Task: estimate the GGA-PBEsol result for Ca2Sb (No. 139).
Answer: c44 25.72 GPa, ν_VRH 0.202, longitudinal sound velocity vl (polycrystalline) 4.536 km/s, transverse wave speed cT in a polycrystalline solid 2.771 km/s and θD from elastic constants 291.0 K

Task: estimate the HSE result for TiSiC2 (No. 115) (biaxially strained by -1% in the (110) plane).
Answer: calculated Eg 1.03 eV

Q: What does PBEsol+D3(BJ) give for InAlSi (No. 216) (in the LiAlSi lattice)?
A: The D(E) averaged from about 0.2 eV below to about 0.2 eV above EF is 0.352 states/eV per atom and the ⟨vF⟩ is 9.124 10⁵ m/s.

Q: What does GGA-PBE give for KLuS2 (potassium lutetium sulfide) (No. 166)?
A: The mean atomic volume is 25.1 Å³/atom.
Experiment gives it a volume of 24.61 Å³/atom (301 K, diffraction).